Computed values

[DFT-HSE06] Ca2Ga2O5 in Ima2: calculated widest gap near the Fermi level = 4.022 eV, calculated gap between filled and empty levels = 4.022 eV
[mBJ] Zr2SnSiTe2 in P-4m2, neutral Sn vacancy, 24-atom cell: calculated gap between filled and empty levels = 0.000 eV
[HSEsol] HfZr4C4N in I4/mmm: calculated band gap = 0.00 eV
[rev-vdW-DF2] Cu4MoWSe8 in I-4m2: energy of formation = -0.29 eV per atom
[DFT-r2SCAN] Sr2Ca2Mg in I4/mmm, (100) slab, 6.2 Å film: work function = 2.92 eV
[DFT-HSE06] La4Cu4O4SSe3 in P4mm, neutral V_Se (site 2 of 2), 32-atom cell: mean outward shift of the defect site's first shell of neighbours = -0.270 Å, largest shift of a host atom = 0.279 Å
[DFT-PBEsol] RbLiPdF6 in P312, (11-20) slab, 7.9 Å film: surface energy = 0.83 J/m²
[DFT-PBEsol] Mg2SeTe in R3m: energy of formation = -1.00 eV per atom
[PBEsol+DMFT] In2VFCl4 in P4/mmm: largest lasting moment of a d shell in the paramagnet = 2.020 μB, largest instantaneous moment of a d shell = 2.214 μB
[PBEsol+D3(BJ)] AuSn3Sb in P21/c: density of states within about 0.4 eV of the Fermi level = 0.409 states/eV per atom
[SevenNet-0+D3(BJ) (machine-learned potential)] Mg2ZrTiO6 in R3: volume = 11.0 Å³ per atom
[DFT-PBEsol] Sr2LaRh in R3m (remark: without LO-TO splitting): top optical phonon = 144 cm⁻¹
[MACE-MPA-0 (machine-learned potential)] TaPtS2Se2 in P3m1, neutral Se vacancy (next to 3 Pt), 24-atom cell, from the pure elements (remark: doubtful: it includes the strain energy of another functional's geometry): defect formation energy = 1.84 eV
[DFT-r2SCAN] MgSc5Ni6 in Immm: volume = 15.3 Å³ per atom
[HSE12s] Ni6SnTe2 in I4mm, (100) slab, 7.5 Å film: work function = 4.57 eV
[optB86b-vdW] Zr2PtNiGe4 in Pm: density of states within about 0.4 eV of the Fermi level = 0.463 states/eV per atom
[WC] PdAuCu3 in C2/c, (001) slab, 4.3 Å film: work function = 5.13 eV
[PET-OMat-S (machine-learned potential)] VGeSb in P4/nmm (remark: without LO-TO splitting): top optical phonon = 295 cm⁻¹
[MACE-MPA-0 (machine-learned potential)] Ag7Cu3 in P4/mmm, (110) slab, 4.0 Å film: surface energy = 0.90 J/m²
[HSE12s] Ni3Fe in R-3m: calculated band gap = 0.00 eV
[DFT-PBEsol] MgSc5Se6 in C2/m, neutral V_Se (site 2 of 2), 36-atom cell, from the pure elements: defect formation energy = 3.40 eV
[DFT-r2SCAN] In4GaAl2As7 in R3m, neutral In vacancy (site 3 of 4), 42-atom cell, from the pure elements: defect formation energy = 3.43 eV
[PBEsol+DMFT] VSn2S6 in R-3, nanosheet, 1 layer: largest lasting moment of a d shell in the paramagnet = 0.572 μB, largest instantaneous moment of a d shell = 1.817 μB, mass enhancement of the quasiparticles = 1.476
[DFT-r2SCAN] Zr2AuAl2 in C2/m: lattice constant a = 10.31 Å, lattice constant b = 4.197 Å, lattice constant c = 9.924 Å
[DFT-HSE06] Cs2CdAsH in P2_1/m, (100) slab, 7.2 Å film: electron affinity = 0.76 eV
[DFT-PBEsol] fluorite calcium difluoride, Co_Ca, 1 in 8: calculated widest gap near the Fermi level = 2.252 eV, calculated gap between filled and empty levels = 1.399 eV [lab value: undoped CaF2 (Fm-3m): band gap = 12.6 eV]
[HSE12s] FeZn3 in I4/mmm: density of states within about 0.4 eV of the Fermi level = 0.235 states/eV per atom, spin polarisation near the Fermi level = -25.49 %, largest spin moment on one atom = 2.985 μB
[DFT-HSE06] In3Al2N2P3 in Imm2, (100) slab, 7.5 Å film: ionization potential = 5.38 eV
[r2SCAN+rVV10] Nb3MoS7Se in R3m, neutral V_S (site 4 of 7), 36-atom cell: mean outward shift of the defect site's first shell of neighbours = 0.197 Å, largest shift of a host atom = 0.584 Å
[AK13] AgGaGeSe4 in I-4, neutral Ga vacancy, 56-atom cell: calculated widest gap near the Fermi level = 0.883 eV, calculated gap between filled and empty levels = 0.883 eV [lab value: undoped Ag0.5Ga0.5Ge0.5Se2 (alloy, I-42d): band gap = 1.86 eV]
[DFT-r2SCAN] SrPdIn4 in P21/m, La substituting for Sr, 1 in 4: lattice constant a = 4.582 Å, lattice constant b = 7.494 Å, lattice constant c = 8.874 Å, mean distance from the doped site to its 17 nearest neighbours = 3.613 Å, change in volume per atom = -0.783 %
[DFT-r2SCAN] Mn5Fe2Ni3 in Cmmm (remark: doubtful): Poisson's ratio (Hill average) = 0.249, longitudinal speed of sound in a polycrystal = 5.839 km/s, transverse speed of sound in a polycrystal = 3.376 km/s, elastic Debye temperature = 477.9 K